DFT results

At the Slack's formula on r2SCAN's elastic constants level, rock-salt calcium oxide (space group Fm-3m) shows a lattice thermal conductivity at room temperature from the Slack model of 78.4 W/m-K. Measurements on CaO (Fm-3m) find a thermal conductivity of 14 W/(m K) (ceramic, pore-free). At the Slack's formula on r2SCAN's elastic constants level, KAuSe2 (space group P4/mbm) shows a lattice thermal conductivity at room temperature from the Slack model of 0.878 W/m-K. At the Slack's formula on r2SCAN+U's elastic constants level, double perovskite strontium copper tellurate shows a lattice thermal conductivity at room temperature from the Slack model of 5.2 W/m-K. According to Slack's formula on r2SCAN's elastic constants, monoclinic TiSi2O6 (space group C2/c) has a lattice thermal conductivity at room temperature from the Slack model of 12.1 W/m-K. At the Slack's formula on r2SCAN's elastic constants level, Cu2MgGeTe4 (space group I-42m) shows a lattice thermal conductivity at room temperature from the Slack model of 2.18 W/m-K. According to Slack's formula on r2SCAN's elastic constants, kyawthuite (BiSbO4) (space group C2/c) has a lattice thermal conductivity at room temperature from the Slack model of 8.37 W/m-K. According to Slack's formula on r2SCAN's elastic constants, Ca(N3)2 (space group Fddd) has a lattice thermal conductivity at room temperature from the Slack model of 2.7 W/m-K. At the Slack's formula on r2SCAN's elastic constants level, ZnBeO2 (space group Pna21) shows a lattice thermal conductivity at room temperature from the Slack model of 9.3 W/m-K. According to Slack's formula on r2SCAN's elastic constants, monoclinic MgZn2Se3 (space group Cc) has a lattice thermal conductivity at room temperature from the Slack model of 1.9 W/m-K. As measured, MgZn2Se3 (alloy, P63mc) has a thermal conductivity of 2.287 W/(m K) (295 K, photopyroelectric calorimetry). According to Slack's formula on r2SCAN+U's elastic constants, Ga4V2O9 (space group C2/c) has a lattice thermal conductivity at room temperature from the Slack model of 5.06 W/m-K. According to Slack's formula on r2SCAN+U's elastic constants, Tm2CuO4 (space group P21/c) has a lattice thermal conductivity at room temperature from the Slack model of 3.74 W/m-K. According to Slack's formula on r2SCAN's elastic constants, rhombohedral KSc(CO3)2 (space group R-3) has a lattice thermal conductivity at room temperature from the Slack model of 2.48 W/m-K.